Task: estimate the r²SCAN result for CsAuCdSe2 in Cmme (-0.75% biaxial strain in the (001) plane).
Answer: cell volume per atom 31.2 Å³/atom

Q: What does r²SCAN give for tetragonal CaWO4?
A: The lowest optical-branch frequency at the BZ center (negative for an imaginary mode) is 84.63 1/cm, the ε_∞ (isotropic average) is 3.605, the polarization-averaged long-wavelength refractive index is 1.899 and the birefringence n_∥ − n_⊥ relative to the optic axis is 0.012.
Measurements on it find an electronic permittivity of 3.4 (in the basal plane), a refractive index of 1.94 (at 420 nm) and a size of the birefringence of 0.016 (scheelite, single crystal, at 589 nm).

Task: estimate the HSE06 result for Ga2 Mg3 Rh1 in Immm (+2% uniaxial strain along [100]) (remark: doubtful: it relaxed to a cell whose proportions differ from the given one's by over 8%; without LO-TO splitting).
Answer: ω_max(Γ) 289 1/cm

Task: estimate the r²SCAN result for LiBaBi in P63/mmc.
Answer: effective mass of electrons 0.36 mₑ

Task: estimate the r²SCAN result for LaNbGe in P4/nmm.
Answer: cell volume per atom 23.6 Å³/atom

Task: estimate the r2SCAN+D4 result for ordered Ba0.2Ca0.8O in C2/m.
Answer: reciprocal of the direction-averaged inverse hole effective mass 1.070 mₑ

Task: estimate the r²SCAN result for Co1 Cu3 in Pmmm (remark: without LO-TO splitting).
Answer: ω_max(Γ) 266 1/cm

Task: estimate the PBEsol result for Ni2 Pt1 in P-3m1.
Answer: cell volume per atom 12.3 Å³/atom

Task: estimate the r²SCAN result for Ag1 B1 Mg2 O4 in I-42m.
Answer: effective mass of electrons 0.37 mₑ

Q: What does PET-OMAD-S (machine-learned potential) give for Mg1 O4 S1 in Pmn21?
A: The cell volume per atom is 10.8 Å³/atom.
Experimentally, Mg1 O4 S1 (Pnma) has a volume of 11.30 Å³/atom (4 K, diffraction).

Task: estimate the r²SCAN result for Cd1 In1 Ti10 in C2/m (-1% uniaxial strain along [100]).
Answer: density of states N(E) averaged over approximately E_F ± 0.4 eV 1.226 states/eV per atom, E_strain 0.423 meV/atom and axial stress under uniaxial loading (tensile positive) -0.637 GPa

Task: estimate the PBEsol result for ordered In0.4Al0.6N in R3m (at 15 GPa).
Answer: lowest optical-branch frequency at the BZ center (negative for an imaginary mode) 53.33 1/cm